Simulation summary

compound; symmetry; system; functional; remark; result; experiment
monoclinic HfZrTi2Si2Ge2; No. 6; superlattice with 2/2 periodicity; PET-OMAD-S (machine-learned potential); -; average volume per atom 16.3 A^3/atom; -
tetragonal CoNiSi4; No. 123; superlattice with 1/1 periodicity; LDA; -; average volume per atom 12.5 A^3/atom; -
tetragonal NbW2CrAsP; No. 99; superlattice with 1/1 periodicity; PBE; -; average volume per atom 15.2 A^3/atom; -
tetragonal Ti2CoCu; No. 129; -; PBE; -; "density of states N(E) averaged over approximately EF ± 0.4 eV 0.937 states/eV per atom; spin polarization around the Fermi energy -24.03 %; largest on-site spin moment 1.287 Bohr magnetons"; -
monoclinic Fe2CoPt3NiRh; No. 6; superlattice with 2/2 periodicity; PBE; -; "density of states N(E) averaged over approximately EF ± 0.4 eV 0.940 states/eV per atom; spin polarization around the Fermi energy -24.11 %; largest on-site spin moment 3.066 Bohr magnetons"; -
orthorhombic TiMo2RuC2; No. 44; -; PET-OMAD-S (machine-learned potential); -; "G_VRH 111.2 GPa; E_Hill 287.0 GPa; ω_max(Γ) of the simulation cell 697.8 cm-1; Poisson's ratio (Voigt–Reuss–Hill average) 0.291; isotropic aggregate VP 6.673 km s⁻¹; S-wave velocity of the polycrystalline material 3.625 km s⁻¹"; -
rhombohedral CdHgSTe; No. 160; -; PET-MAD-S 1.6 (machine-learned potential); -; "G_VRH 14.84 GPa; E_Hill 40.22 GPa; elastic stiffness constant C11 68.88 GPa; elastic stiffness constant C12 35.49 GPa; elastic stiffness constant C13 32.22 GPa; elastic stiffness constant C33 77.77 GPa"; -
Li2HfV; Pmmm; -; PBEsol; -; density of states N(E) averaged over approximately EF ± 0.4 eV 0.810 states/eV per atom; -
trigonal HfSeS; No. 156; superlattice with 1/1 periodicity; LDA; -; "G_VRH 28.61 GPa; E_Hill 69.25 GPa; Poisson's ratio (Voigt–Reuss–Hill average) 0.210"; -
tetragonal In2AlNSb2; No. 119; -; LDA; doubtful: the average over energy may be far from the value at the Fermi level itself, and can even change the other way; density of states N(E) averaged over approximately EF ± 0.4 eV 0.260 states/eV per atom; -
tetragonal TcNi; No. 129; superlattice with 2/2 periodicity; PBE; -; "ρ_calc 10.26 g/cm3; average nearest-neighbor distance ⟨dNN⟩ 2.552 Å; a-axis lattice constant 2.628 Å; c-axis lattice parameter 7.337 Å; average bond length from Tc to its 12 closest atoms 2.659 Å; average bond length from Ni to its 12 closest atoms 2.578 Å"; -
InSe; -; sheet, two layers, turned 180°, Se over In; PBEsol+D3(BJ); -; CBM depth below vacuum 4.49 eV; -
Ti4AlInN2; P-6m2; 1 + 1 superlattice; PET-MAD-S 1.6 (machine-learned potential); -; average volume per atom 13.8 A^3/atom; -
moly disulfide; -; two-dimensional structure; rev-vdW-DF2; -; calculated bandgap 1.79 eV; -
monoclinic Cd2ZnHgS2Se2; No. 6; superlattice with 2/2 periodicity; PBE; -; average volume per atom 26.4 A^3/atom; -
orthorhombic TiNbTa2Si8; No. 21; superlattice with 2/2 periodicity; rev-vdW-DF2; -; density of states N(E) averaged over approximately EF ± 0.4 eV 0.319 states/eV per atom; -
BaSrCuO2Te; P4mm; 1 + 1 superlattice; MACE-MPA-0 (machine-learned potential); -; Debye characteristic temperature from elastic data 278.9 K; -
orthorhombic MgZnO2; No. 26; -; PBEsol+D3(BJ); -; calculated bandgap 2.03 eV; MgZnO2 (alloy, P63mc): band gap = 4.5 eV (film)
orthorhombic MnPtTeSe; No. 51; superlattice with 1/1 periodicity; PBE; not the ground state; "density of states N(E) averaged over approximately EF ± 0.4 eV 0.611 states/eV per atom; spin polarization around the Fermi energy -7.27 %; largest on-site spin moment 3.241 Bohr magnetons"; -
vanadium(IV) telluride; -; two-dimensional structure; rev-vdW-DF2; -; largest on-site spin moment 0.987 Bohr magnetons; -
In4AlGaSb6; P3m1; 2 + 2 superlattice; PET-OMat-S (machine-learned potential); -; average volume per atom 34.4 A^3/atom; -
InGa2AlAs4; Pm; -; PET-OMAD-S (machine-learned potential); -; average volume per atom 24.1 A^3/atom; -
cubic calcium dibromide; No. 225; -; CHGNet 0.3.0 (machine-learned potential); -; average volume per atom 30.4 A^3/atom; CaBr2 (Pnnm): volume = 32.74 Å³/atom (diffraction)
trigonal Zn4TeSSe2; No. 156; superlattice with 3/3 periodicity; PET-MAD-S 1.6 (machine-learned potential); -; formation enthalpy -0.80 eV atom⁻¹; -
InGaO2; -; sheet, two layers, turned 180°, O over O; optB88-vdW; doubtful: the smearing may have much effect on the result; CBM depth below vacuum 7.40 eV; -
tungsten(IV) sulfide; -; two-dimensional structure, 2L, parallel orientation, S eclipsing S; LDA; -; CBM depth below vacuum 4.08 eV; -
Bi2Se3; -; sheet; LDA; -; calculated min. direct gap 1.217 eV; -
Sb2SeTe2; -; sheet, two layers, turned 180°, Te over Se; PBE+D3; doubtful; E_vac − E_VBM 5.29 eV; -
hexagonal MoSiC2; No. 186; -; r2SCAN; -; density of states N(E) averaged over approximately EF ± 0.4 eV 0.424 states/eV per atom; -
orthorhombic Li2Mg2BiAs; No. 25; superlattice with 3/3 periodicity; PBE; -; density of states N(E) averaged over approximately EF ± 0.4 eV 0.134 states/eV per atom; -
2H-copper scandium oxide; -; -; LDA+U; -; conduction-band effective mass 1.12 m_0; -
trigonal SbAlNAs; No. 156; -; MACE-MPA-0 (machine-learned potential); -; bulk modulus 70 GPa; -